Calculated properties

LiAcMgN2 [P2/m] was studied in DFT-r2SCAN, where its total magnetic moment per atom equals 0.00 μB/atom.
Within r2SCAN+rVV10, Ni6GeSi [P4/mmm] is found to have a ρ of 8.87 g/cm^3, a decomposition energy (negative if stable) of 0 meV atom⁻¹, an E_coh of 5.14 eV atom⁻¹ and a N(EF) of 0.48 per eV per atom.
Interstitial He in La2Si2O7 [C2/m] was studied in DFT-r2SCAN, where its single-atom helium binding energy in the host equals -0.18 eV, its V(host + one He atom) − V(host) equals -9.3 Å³ and its total magnetic moment of the cell with one extra He atom relative to the pristine cell equals 0.00 μ_B.
Within DFT-r2SCAN, NaPt4CdSi2 [I4/mmm] is found to have a ρ of 11.99 g/cm^3, a decomposition energy (negative if stable) of 410 meV atom⁻¹, an E_coh of 4.53 eV atom⁻¹ and a N(EF) of 0.28 per eV per atom.
Within DFT-r2SCAN, Ba2Ca3C3P2 [Pnma] is found to have an enthalpy of formation of -0.75 eV atom⁻¹.
CaScAl [I4/mmm] was studied in DFT-r2SCAN, where its ρ equals 2.24 g/cm^3, its decomposition energy (negative if stable) equals 156 meV atom⁻¹, its E_coh equals 3.40 eV atom⁻¹ and its N(EF) equals 0.49 per eV per atom.
As measured, TaTe2 (C2/m) has a volume of 26.32 Å³/atom (diffraction). tantalum ditelluride [P21/m] was studied in r2SCAN+D4, where its atomic volume equals 27.3 Å³ per atom.
Within DFT-r2SCAN, Ti2BiO [Immm] is found to have an atomic volume of 18.4 Å³ per atom.
Zn4In [Cmcm] was studied in DFT-r2SCAN, where its calculated bandgap energy equals 0.00 eV.
Within DFT-r2SCAN, the (411) surface of SrLa3Al4O12 [Im-3m] is found to have a surface energy γ of 1.53 J/m2.
Within r2SCAN+rVV10, the (001) surface of Zr2As [I4/mmm] is found to have a surface energy γ of 1.99 J/m2.
Li3Cd2SbO6 [C2/m] was studied in DFT-r2SCAN, where its ρ equals 5.73 g/cm^3 and its E_coh equals 3.95 eV atom⁻¹.
Zn8GaGe7N16 [P1] was studied in DFT-r2SCAN, where its ρ equals 6.04 g/cm^3, its decomposition energy (negative if stable) equals 40 meV atom⁻¹, its E_coh equals 4.00 eV atom⁻¹ and its N(EF) equals 0.24 per eV per atom.
Within r2SCAN+rVV10, LaSb3S6 [P21/m] is found to have an atomic volume of 25.6 Å³ per atom.
Within r2SCAN+rVV10, a Tl4SiCS6(10-1) slab [P-1] is found to have a surface energy γ of 0.24 J/m2.
Within r2SCAN+rVV10, Cs4Zr5O12 [P63/mmc] is found to have an enthalpy of formation of -3.07 eV atom⁻¹.
Zr28CuC24 [R-3] (nonmagnetic calculation) was studied in DFT-r2SCAN, where its ρ equals 6.47 g/cm^3, its E_coh equals 7.46 eV atom⁻¹ and its N(EF) equals 0.184 per eV per atom.
a MnSnSb2(101) slab [I-42d] was studied in RPBE (remark: on (101), C next to Mn, O to Mn and Sb), where its RPBE dissociative adsorption energy of CO2 (adjacent fragments) equals 0.66 eV.
Within r2SCAN+U, crednerite (CuMnO2) is found to have a total magnetic moment per atom of 0.00 μB/atom.
AcSCl [Pbca] was studied in r2SCAN+rVV10, where its enthalpy of formation equals -2.71 eV atom⁻¹.
CuMgBeAlS4 [Pc] was studied in a fit to the RPA's screening (on r2SCAN's bands), where its range-separation parameter μ equals 1.27 Å⁻¹.
a Rh7CuGe8(011) slab [Pm] was studied in DFT-r2SCAN, where its r²SCAN adsorption energy E_ads of molecularly adsorbed H2 equals -0.12 eV.
Within DFT-r2SCAN, a divanadium phosphide(210) slab [Pnma] is found to have a surface energy γ of 1.87 J/m2.
anti-ThCr2Si2-type Gd2BiO2 was studied in DFT-r2SCAN, where its maximum magnetic moment on an individual atom equals 6.85 μ_B, its saturation magnetization equals 0.00 T, its abs(P(EF)) equals 0.00 % and its min(E_non-FM) − EFM equals -8 meV per magnetic atom.
Within r2SCAN+rVV10, Ba2Cu [P63/mmc] is found to have a ρ of 4.15 g/cm^3, a decomposition energy (negative if stable) of 158 meV atom⁻¹, an E_coh of 2.71 eV atom⁻¹ and a N(EF) of 0.98 per eV per atom.
Within DFT-HSE06, Sr4Zr4O11 [Pm] is found to have a calculated direct band gap of 0.83 eV and a calculated Eg^SOC of 0.73 eV.
K2(NO2)(NO3) [P-1] was studied in DFT-HSE06, where its calculated bandgap energy equals 4.42 eV.
LiY2CuSe4 [Pmc21] was studied in DFT-r2SCAN, where its total magnetic moment per atom equals 0.00 μB/atom.
Within the study of a defect (r2SCAN+rVV10, against HSE06's band edges), a H interstitial (H_i) in Cs3CaSn2Br9 [P-3c1] is found to have a H⁺ interstitial formation energy at the valence band edge of 1.07 eV and a formation energy of the defect with the Fermi level at mid-gap, under growth conditions that favour it of 1.25 eV.
Within DFT-r2SCAN, Dy4IrAl [F-43m] is found to have a bulk elastic modulus of 72 GPa.
a Hf4N(01-13) slab [P-3m1] was studied in DFT-r2SCAN, where its surface energy γ equals 1.94 J/m2.
a Na7Be8MnSiO4(AsO4)7(100) slab [I-4] was studied in DFT-r2SCAN (remark: perhaps lowered by a distortion), where its surface energy γ equals 1.19 J/m2.